Q: What does MS-PBEl give for Fe6CoSi7 [P4/mmm] (remark: doubtful: it includes the strain energy of another functional's geometry)?
A: The formation energy per atom is -0.5 eV/atom.

Task: estimate the GGA-PBEsol result for FeRhCu₂ [P4/mmm].
Answer: DOS within ~0.2 eV of E_F 0.795 states/eV per atom, Fermi-surface average of v_F 3.030 10⁵ m/s, spin polarisation of the electronic states near the Fermi level -42.40 %, G_H 67.70 GPa, Hill-averaged Young's modulus 181.7 GPa and C11 240.1 GPa

Q: What does HSE06@PBE give for Cs₂SnGeI₆ [R3m] (+2% strain applied along the [11-20] axis)?
A: The calculated lowest direct bandgap is 0.565 eV.
As measured, Cs2SnGeI6 (alloy, R3m) has a band gap of 1.5 eV (film, optical absorption).

Task: estimate the MGGAC result for V3SnO8 [P2] (+2.25% biaxial strain in the (100) plane).
Answer: DOS within ~0.4 eV of E_F 0.301 states/eV per atom, spin polarisation of the electronic states near the Fermi level 99.99 % and maximum spin magnetic moment on a single atom 1.217 μ_B